First-principles data

PET-MAD-S 1.6 (machine-learned potential) predicts that Ca3STe2 [I4/mmm] has a volume per atom of 29 Å³/atom.

SCAN gives Ba2Te3S [P1] (remark: doubtful: the gap is so narrow that the bands may be crossed or inverted) a calculated band gap Eg of 0.0 eV.

optPBE-vdW gives KLiSe [P-6m2] an elastic stiffness c33 of 40.57 GPa, an elastic stiffness c44 of 10.98 GPa, an isotropic Poisson ratio (VRH) of 0.226, an isotropic aggregate VP of 4.132 km s⁻¹, a S-wave velocity of the polycrystalline material of 2.459 km s⁻¹ and a Debye temperature derived from elastic moduli of 272.1 K.

PET-OMAD-S (machine-learned potential) gives TlAgTe [Pnma] a bulk modulus B0 of 43 GPa.

HSE06 gives Ga2ScLa [P4/mmm] a formation energy from the elements of -0.6 eV/atom.

r²SCAN predicts that Cd3BeS2Te2 [Cm] has a calculated band gap Eg of 1.2 eV.

TPSS predicts that NbNiGe [F-43m] has a density of states within about 0.2 eV of the Fermi energy of 0.924 states/eV per atom and a mean Fermi speed of 3.056 10⁵ m/s.

In experiments on ScS (Fm-3m), the volume is 17.23 Å³/atom (diffraction). r2SCAN-L predicts that scandium monosulfide [P63/mmc] has a volume per atom of 18 Å³/atom.

PBE0-1/3 gives Al2InP2Sb [Imm2] a calculated lowest direct bandgap of 2.096 eV.

r2SCAN+D3(BJ) gives Zr2SiAsTe2 [P-4m2] (biaxially strained by +2.25% in the (001) plane) a volume per atom of 23 Å³/atom.

r2SCAN+rVV10+SOC gives Re4S3Se5 [P3m1] a formation energy from the elements of -0.2 eV/atom.

MACE-MPA-0 (machine-learned potential) gives NiAs-type scandium monotelluride (biaxially strained by +1% in the (11-20) plane) (remark: without LO-TO splitting) a highest Γ-point phonon frequency of 172 cm-1.

GGA-PBEsol gives BiAgSr [P63/mmc] a wavenumber of the lowest-lying optical phonon at the Brillouin zone centre (negative if imaginary) of -30.13 cm-1.

r²SCAN predicts that MgNaP [P4/nmm] has a formation energy from the elements of -0.8 eV/atom.

r²SCAN predicts that Ag2CdGeS4 [I-4] (+2.25% biaxial strain in the (001) plane, other dimensions held) (remark: without LO-TO splitting) has a highest Γ-point phonon frequency of 348 cm-1.

In experiments on Hf3N4 (amorphous), the static permittivity is 30 (film, grown by atomic layer deposition). r²SCAN predicts that cubic hafnium(IV) nitride has a static k value of 41.